Simulation summary

We ran r2SCAN on YIn₂Al in P4/mmm (remark: metallic, and in good metals electrons carry most of the heat) and found that its electronic thermal conductivity by Wiedemann Franz at 300 K is 57 W/(m K), its bulk over shear modulus is 1.75, its longitudinal sound speed is 4.27 km/s, its transverse sound speed is 2.43 km/s, its mean sound speed is 2.71 km/s, its Debye temperature is 284 K and its minimum lattice thermal conductivity is 0.63 W/(m K).
We ran r2SCAN on CaYPd₄Ga₂ in P6̄m2 (remark: metallic, and in good metals electrons carry most of the heat) and found that its electronic thermal conductivity by Wiedemann Franz at 300 K is 47 W/(m K), its bulk over shear modulus is 2.59, its longitudinal sound speed is 4.16 km/s, its transverse sound speed is 2.10 km/s, its mean sound speed is 2.35 km/s, its Debye temperature is 263 K and its minimum lattice thermal conductivity is 0.65 W/(m K).
When MoNi in P2₁/m is calculated with r2SCAN (remark: metallic, and in good metals electrons carry most of the heat), the electronic thermal conductivity by Wiedemann Franz at 300 K (PBEsol) is 39 W/(m K), the bulk over shear modulus is 2.85, the longitudinal sound speed is 6.16 km/s, the transverse sound speed is 3.01 km/s, the mean sound speed is 3.38 km/s, the Debye temperature is 430 K and the minimum lattice thermal conductivity is 1.2 W/(m K).
We ran r2SCAN on WMoRuPt in Pmmm (remark: metallic, and in good metals electrons carry most of the heat) and found that its electronic thermal conductivity by Wiedemann Franz at 300 K is 59 W/(m K), its bulk over shear modulus is 1.83, its longitudinal sound speed is 5.82 km/s, its transverse sound speed is 3.27 km/s, its mean sound speed is 3.64 km/s, its Debye temperature is 440 K and its minimum lattice thermal conductivity is 1.1 W/(m K).
We ran r2SCAN on Ti₂WIn in P4/mmm (remark: metallic, and in good metals electrons carry most of the heat) and found that its electronic thermal conductivity by Wiedemann Franz at 300 K is 22 W/(m K), its bulk over shear modulus is 2.05, its longitudinal sound speed is 5.05 km/s, its transverse sound speed is 2.75 km/s, its mean sound speed is 3.07 km/s, its Debye temperature is 352 K and its minimum lattice thermal conductivity is 0.87 W/(m K).
We ran r2SCAN on BaPt2Zn2 in I4/mmm (remark: metallic, and in good metals electrons carry most of the heat) and found that its electronic thermal conductivity by Wiedemann Franz at 300 K is 43 W/(m K), its bulk over shear modulus is 3.22, its longitudinal sound speed is 3.50 km/s, its transverse sound speed is 1.64 km/s, its mean sound speed is 1.84 km/s, its Debye temperature is 199 K and its minimum lattice thermal conductivity is 0.50 W/(m K).
We ran r2SCAN on Ru₅Pt in P6̄2m (remark: metallic, and in good metals electrons carry most of the heat) and found that its electronic thermal conductivity by Wiedemann Franz at 300 K is 43 W/(m K), its bulk over shear modulus is 1.89, its longitudinal sound speed is 6.32 km/s, its transverse sound speed is 3.52 km/s, its mean sound speed is 3.92 km/s, its Debye temperature is 487 K and its minimum lattice thermal conductivity is 1.3 W/(m K).
When Mg₆Si₂N in Fm3̄m is calculated with r2SCAN (remark: metallic, and in good metals electrons carry most of the heat), the electronic thermal conductivity by Wiedemann Franz at 300 K is 16 W/(m K), the bulk over shear modulus is 1.49, the longitudinal sound speed is 7.39 km/s, the transverse sound speed is 4.40 km/s, the mean sound speed is 4.87 km/s, the Debye temperature is 566 K and the minimum lattice thermal conductivity is 1.4 W/(m K).
When CsGa7 in R-3m is calculated with r2SCAN (remark: metallic, and in good metals electrons carry most of the heat), the electronic thermal conductivity by Wiedemann Franz at 300 K is 7.3 W/(m K), the bulk over shear modulus is 1.73, the longitudinal sound speed is 3.73 km/s, the transverse sound speed is 2.13 km/s, the mean sound speed is 2.37 km/s, the Debye temperature is 248 K and the minimum lattice thermal conductivity is 0.55 W/(m K).
We ran r2SCAN on CaCu5-type YCu₅ in P6/mmm (remark: metallic, and in good metals electrons carry most of the heat) and found that its electronic thermal conductivity by Wiedemann Franz at 300 K is 85 W/(m K), its bulk over shear modulus is 2.61, its longitudinal sound speed is 4.91 km/s, its transverse sound speed is 2.47 km/s, its mean sound speed is 2.77 km/s, its Debye temperature is 338 K and its minimum lattice thermal conductivity is 0.92 W/(m K).
We ran r2SCAN on Sc₆In₂O in Fm3̄m (remark: metallic, and in good metals electrons carry most of the heat) and found that its electronic thermal conductivity by Wiedemann Franz at 300 K is 11 W/(m K), its bulk over shear modulus is 1.90, its longitudinal sound speed is 5.43 km/s, its transverse sound speed is 3.02 km/s, its mean sound speed is 3.37 km/s, its Debye temperature is 368 K and its minimum lattice thermal conductivity is 0.86 W/(m K).
When YbZn₂Sb₂ in P3̄m1 is calculated with r2SCAN+rVV10 (remark: metallic, and in good metals electrons carry most of the heat), the electronic thermal conductivity by Wiedemann Franz at 300 K (r2SCAN) is 12 W/(m K), the bulk over shear modulus is 2.78, the longitudinal sound speed is 3.33 km/s, the transverse sound speed is 1.64 km/s, the mean sound speed is 1.84 km/s, the Debye temperature is 189 K and the minimum lattice thermal conductivity is 0.44 W/(m K). In experiments on YbZn2Sb2 (P-3m1), the Debye temperature is 204 K (trigonal CaAl2Si2 type, calorimetric, specific heat).
We ran r2SCAN on WIr₇ in Fm3̄m (remark: metallic, and in good metals electrons carry most of the heat) and found that its electronic thermal conductivity by Wiedemann Franz at 300 K is 100 W/(m K), its bulk over shear modulus is 1.55, its longitudinal sound speed is 5.63 km/s, its transverse sound speed is 3.31 km/s, its mean sound speed is 3.67 km/s, its Debye temperature is 450 K and its minimum lattice thermal conductivity is 1.2 W/(m K).
We ran r2SCAN on TaW in Cm (remark: metallic, and in good metals electrons carry most of the heat) and found that its electronic thermal conductivity by Wiedemann Franz at 300 K is 82 W/(m K), its bulk over shear modulus is 3.01, its longitudinal sound speed is 4.52 km/s, its transverse sound speed is 2.17 km/s, its mean sound speed is 2.44 km/s, its Debye temperature is 283 K and its minimum lattice thermal conductivity is 0.75 W/(m K).
We ran r2SCAN on LaYMg₂Ag₄ in R3̄m (remark: metallic, and in good metals electrons carry most of the heat) and found that its electronic thermal conductivity by Wiedemann Franz at 300 K is 19 W/(m K), its bulk over shear modulus is 3.80, its longitudinal sound speed is 3.52 km/s, its transverse sound speed is 1.55 km/s, its mean sound speed is 1.75 km/s, its Debye temperature is 185 K and its minimum lattice thermal conductivity is 0.46 W/(m K).
We ran r2SCAN on YCo2B2 in I4/mmm (remark: metallic, and in good metals electrons carry most of the heat) and found that its electronic thermal conductivity by Wiedemann Franz at 300 K is 58 W/(m K), its bulk over shear modulus is 1.35, its longitudinal sound speed is 6.90 km/s, its transverse sound speed is 4.21 km/s, its mean sound speed is 4.65 km/s, its Debye temperature is 609 K and its minimum lattice thermal conductivity is 1.6 W/(m K).